Simulation summary

LiCuAuSi (F-43m); r²SCAN; density 9.21 g/cc; decomposition energy ΔEd (compound minus competing phases) 93 meV per atom; atomization energy per atom 3.62 eV/atom; density of states at the Fermi energy 0.22 per eV per atom
Ra2NaIO6 (Fm-3m, #225); r²SCAN; density 7.56 g/cc; atomization energy per atom 4.17 eV/atom
CaBeF4 (Cmcm); GGA-PBE; atomic volume 13 Å³ per atom
Fe5O8 (F-43m); r²SCAN; atomic volume 11 Å³ per atom
Sn4AuCs3 (Imm2, #44); r²SCAN with spin-orbit coupling; valence-band-edge valley splitting calculated with r²SCAN 29 meV
Rb2Mg2AsP (P-6m2); r²SCAN+rVV10; magnetic moment per atom 0.0 μB per atom
GaInSc2 (Pmmm, #47); r²SCAN; magnetic moment per atom 0.0 μB per atom
CoNa4S4 (P-421c, #114); r²SCAN; calculated minimum direct band gap 0.65 eV
CaRuP (P4/nmm); r²SCAN; decomposition energy ΔEd (compound minus competing phases) 56 meV per atom
Mn2Ge3O8 (P63mc, #186); r²SCAN+U+rVV10; formation energy per atom -1.9 eV/atom
FeHfSi (Pnma, #62); r²SCAN; formation energy per atom -0.7 eV/atom
vanadium disilicide (Fddd, #70); r²SCAN; rigidity modulus 145 GPa; Young's modulus E 345 GPa; vs lab value: VSi2 (P6222): shear modulus = 142 GPa, Young's modulus = 342.6 GPa (single crystal, Hill average of measured single-crystal elastic constants)